{"compound": "ZnHgSSe", "space_group": "Pmm2", "system": "-3% biaxial strain in the (001) plane", "method": "MACE-MPA-0 (machine-learned potential)", "cell volume per atom [Å³/atom]": 24.6}
{"compound": "VW3Ge4Si4", "space_group": "Imm2", "system": "at 7.5 GPa", "method": "TPSS", "cell volume per atom [Å³/atom]": 13.6}
{"compound": "EuGe4Si2", "space_group": "Cmcm, no. 63", "method": "PBE+U", "cell volume per atom [Å³/atom]": 21.6}
{"compound": "AlB2N3", "space_group": "P6_3/mcm, no. 193", "method": "DFT (LDA)", "cell volume per atom [Å³/atom]": 10.6}
{"compound": "LuSi2NbO8", "space_group": "I-4m2, no. 119", "system": "+1.5% (001) biaxial strain", "method": "SevenNet-l3i5+D3(BJ) (machine-learned potential)", "cell volume per atom [Å³/atom]": 11.2}
{"compound": "bcc Fe", "space_group": "Im-3m, no. 229", "method": "SevenNet-0 (machine-learned potential)", "cell volume per atom [Å³/atom]": 11.5, "measured": "volume 11.64 Å³/atom (10 K, diffraction)"}
{"compound": "ordered AlSe0.75S0.25", "space_group": "P3m1, no. 156", "method": "PET-MAD-S 1.6+D3(BJ) (machine-learned potential)", "cell volume per atom [Å³/atom]": 24.1}
{"compound": "In2Al5PAs6", "space_group": "Cm, no. 8", "method": "DFT (r2SCAN)", "cell volume per atom [Å³/atom]": 23.9}
{"compound": "LiBiO3", "space_group": "R-3c, no. 167", "method": "DFT (r2SCAN)", "cell volume per atom [Å³/atom]": 11.9}
{"compound": "Mn3FeNi12", "space_group": "P4/mmm, no. 123", "system": "+4.5% (001) biaxial strain", "method": "MEAM (force field)", "cell volume per atom [Å³/atom]": 11.7}
{"compound": "Au2PdSn", "space_group": "Fm-3m, no. 225", "method": "rSCAN", "cell volume per atom [Å³/atom]": 18.0}
{"compound": "LiMgPt4", "space_group": "P-6", "system": "+2.4% biaxial strain in the (0001) plane", "method": "DFT (PBE)", "cell volume per atom [Å³/atom]": 15.7}